Calculated properties

* monoclinic Sn2Zn2Sr (#11): HSE06 hybrid DFT D(E) averaged from about 0.2 eV below to about 0.2 eV above E_F 0.154 states/eV per atom
* rhombohedral CuKRb2Cs2Sb2 (#166): HSE06 hybrid DFT average electron effective mass 0.20 m_e
* monoclinic NiFe3 (#10), under uniaxial strain of +2% in the [100] direction: DFT (PBEsol) cell volume per atom 11.1 A^3/atom
* monoclinic TaZr2C2 (#15): HSE06 hybrid DFT bulk elastic modulus 197 GPa
* tetragonal Al2CoIr2FeNb2 (#115): HSE06 hybrid DFT (remark: doubtful) computed bandgap 0.32 eV
* cubic MnCrNb2 (#225): WC computed bandgap 0.00 eV
* monoclinic C6H18Cl4P2Si (#14), under an applied pressure of 2 GPa: rVV10 cell volume per atom 9.9 A^3/atom; vs expt.: C6H18Cl4P2Si (P21/c) at ambient pressure: volume = 11.17 Å³/atom (120 K, diffraction)
* monoclinic InTi2BaO6 (#8): MS-PBEl (remark: doubtful: it includes the strain energy of another functional's geometry) ΔE_f -2.54 eV per atom
* rhombohedral Sc2S2Se (#166): HLE17 average electron effective mass 1.15 m_e
* triclinic NaC9H7O7 (#2), under uniaxial strain of -1% in the [001] direction: r2SCAN+D3(BJ) (remark: doubtful) harmonic average of the effective mass of holes over crystal directions 2.474 m_e
* LaFeO3 (R-3c), spins parallel: SCAN+rVV10 D(E) averaged from about 0.4 eV below to about 0.4 eV above E_F 0.336 states/eV per atom, spin polarization near the Fermi level -39.84 %, maximum local spin moment 3.624 μ_B; vs expt.: LaFeO3 (orthorhombic perovskite, Pnma): ordered moment = 3.9 μB (for Fe)
* orthorhombic Ta3N5: PBE0 computed E_g^dir 3.093 eV